{"compound": "Ge2ZrSiO6", "space_group": "Pmm2, #25", "method": "GGA-PBE", "hole effective mass (harmonic mean over directions) [mₑ]": 0.593}
{"compound": "Sc2ZnSnO6", "space_group": "P-6m2, #187", "method": "GGA-PBEsol", "volume [Å3/atom]": 12.0}
{"compound": "In3GaTe2Se2", "space_group": "P3m1, #156", "system": "(0001) plane strained biaxially by -1%", "method": "HSE06@PBE", "calculated direct band gap [eV]": 0.999}
{"compound": "Ti5HfCN5", "space_group": "Cm, #8", "system": "+1% strain along [100], no Poisson relaxation", "method": "GFN1-xTB (tight binding)", "elastic strain energy [meV per atom]": 1.365, "uniaxial stress (+ tensile, − compressive) [GPa]": 3.488}
{"compound": "La3YC", "space_group": "Pm-3m, #221", "method": "GGA-PBEsol", "remark": "without LO-TO splitting", "highest phonon wavenumber at q = 0 (without LO–TO splitting) [cm-1]": 139}
{"compound": "beta-germanium nitride", "method": "GGA-PBEsol", "electron effective mass m* [mₑ]": 0.24}
{"compound": "Mn3Fe3GaGe", "space_group": "P4mm", "system": "+2.25% biaxial strain in the (001) plane", "method": "MACE-MPA-0 (machine-learned potential)", "elastic strain energy [meV per atom]": 2.668, "direction-averaged in-plane stress σip (positive for tension) [GPa]": 1.330}
{"compound": "YAu2", "space_group": "I4/mmm, #139", "method": "GGA-PBE", "average DOS within approximately ±0.2 eV of the Fermi level [states/eV per atom]": 0.379, "Fermi velocity averaged over the Fermi surface [10⁵ m/s]": 6.315, "isotropically averaged Drude plasma energy [eV]": 4.755, "Drude ħω_p (ab-plane component) [eV]": 4.640, "bare c-axis plasma frequency ωp,c [eV]": 4.977, "(ρλ)_avg over directions [10⁻¹⁶ Ω m²]": 16.03}
{"compound": "ZrTiCu2", "space_group": "Amm2, #38", "system": "(100) plane strained biaxially by +1.6%", "method": "GGA-PBEsol", "average DOS within approximately ±0.2 eV of the Fermi level [states/eV per atom]": 1.157, "Fermi velocity averaged over the Fermi surface [10⁵ m/s]": 2.004, "elastic strain energy [meV per atom]": 3.521, "direction-averaged in-plane stress σip (positive for tension) [GPa]": 2.553}
{"compound": "GaN5O14", "space_group": "I-4, #82", "system": "under 1.5 GPa pressure", "method": "rev-vdW-DF2", "volume [Å3/atom]": 11.5, "observed": "GaN5O14 (C2) at ambient pressure: volume 12.78 Å³/atom (173 K, diffraction)"}
{"compound": "Zr3N2O3", "space_group": "Cmc21", "method": "rSCAN", "calculated energy gap [eV]": 3.22}
{"compound": "thiogallate-type cadmium aluminum selenide", "system": "(001) plane strained biaxially by +2.4%", "method": "GGA-PBEsol", "elastic strain energy [meV per atom]": 3.294, "direction-averaged in-plane stress σip (positive for tension) [GPa]": 0.889}